{"formula": "L12 Pt₃Ga", "xc": "PET-MAD-S 1.6 (machine-learned potential)", "atomic volume [Å3/atom]": 14.9, "lab value": "Pt3Ga (P4/mbm): volume = 14.76 Å³/atom (diffraction)"}